Within MACE-MPA-0 (machine-learned potential), BaSrZr2O6 in Imm2 is found to have a V/N of 14.9 Å³/atom.
Within Tersoff (force field), GeSi3 in P-6m2 (+1.5% biaxial strain in the (11-20) plane) is found to have a V/N of 21.1 Å³/atom.
Within PBEsol, HAlO2 in R3m is found to have a V/N of 7.8 Å³/atom. Measurements on HAlO2 (Pnma) find a volume of 7.38 Å³/atom (diffraction).
Within PET-MAD-S 1.6 (machine-learned potential), GaAl2BN4 in P3m1 is found to have a V/N of 9.6 Å³/atom.
Within PBEsol, Ba2CoMoO6 in Fm-3m (+2% (001) biaxial strain) is found to have a V/N of 13.0 Å³/atom. Measurements on unstrained Ba2CoMoO6 (Fm-3m) find a volume of 13.22 Å³/atom (diffraction).
Within PET-OMat-S (machine-learned potential), MnZn5O6 in P3m1 (-1.5% uniaxial strain along [11-20]) is found to have a V/N of 12.6 Å³/atom.
Within LAK, KGeAsCl2 in P-6m2 (at 3 gigapascals) is found to have a V/N of 26.8 Å³/atom.
Within PET-OMat-S (machine-learned potential), TaGe in F-43m is found to have a V/N of 24.9 Å³/atom.